Calculated properties

[DFT (LDA)] Ga3P2As (100) surface [I-4m2], 5.8 Å film: calculated band gap = 0.15 eV
[hybrid DFT (HSE06)] LiH [Fm-3m]: calculated band gap = 4.04 eV
[revTPSS] BiSbTe3 [Cm] (remark: doubtful: the gap is so narrow that the bands may be crossed or inverted): calculated band gap = 0.14 eV
[hybrid DFT (HSE06)] NbVO5 [Cm], (010) surface, 3.7 Å film: calculated band gap = 3.81 eV
[PBE+D3(BJ)] BiSbSeTe2 [P21/m], 2D sheet, 1 layer: calculated band gap = 0.78 eV
[PW91] vanadium(II) fluoride (VF2) [P42/mnm]: calculated band gap = 0.81 eV
[HSE06@PBE] MoHfO5 (010) surface [Cm], 3.8 Å film (remark: doubtful: the cells may differ in a second way, such as a distortion that only some of them made, so their differences needn't come from the stated change): calculated band gap = 4.26 eV
[DFT-PBEsol] orthorhombic dimolybdenum carbide (010) surface, 6.1 Å film: calculated band gap = 0.00 eV [measured: bulk Mo2C (Pbcn): band gap = 0 eV (a metal, no gap)]
[r2SCAN+rVV10] PdFeSi4 [R-3m]: calculated band gap = 0.00 eV
[hybrid DFT (HSE06)] ordered ZnS0.5Te0.5 (11-20) surface [P3m1], 4.0 Å film: calculated band gap = 3.91 eV [measured: bulk ZnS0.5Te0.5 (alloy): band gap = 2.36 eV]
[PBE+D3(BJ)] Al5Cu3Ag2 (010) surface [C2/m], 8.3 Å film: calculated band gap = 0.00 eV
[DFT-PBE] titanium aluminide (TiAl) [C2/m], (010) facet, 10.2 Å film: calculated band gap = 0.00 eV [measured: bulk TiAl (phase not stated): band gap = 0 eV (metallic, no gap)]
[r2SCAN+rVV10] fluorite-type cobalt disilicide (111) surface [Fm-3m], 12.3 Å film: calculated band gap = 0.00 eV
[revPBE+D3(BJ)] ordered ZnS0.5Se0.5 (11-20) surface [P3m1], 9.9 Å film: calculated band gap = 2.24 eV
[HSE06@PBE] CdPbSeTe (11-20) surface [R3m], 6.5 Å film: calculated band gap = 2.23 eV
[hybrid DFT (HSE06)] BiSeI [Pnma]: calculated band gap = 2.22 eV [measured: band gap = 1.31 eV (single crystal, optical measurement)]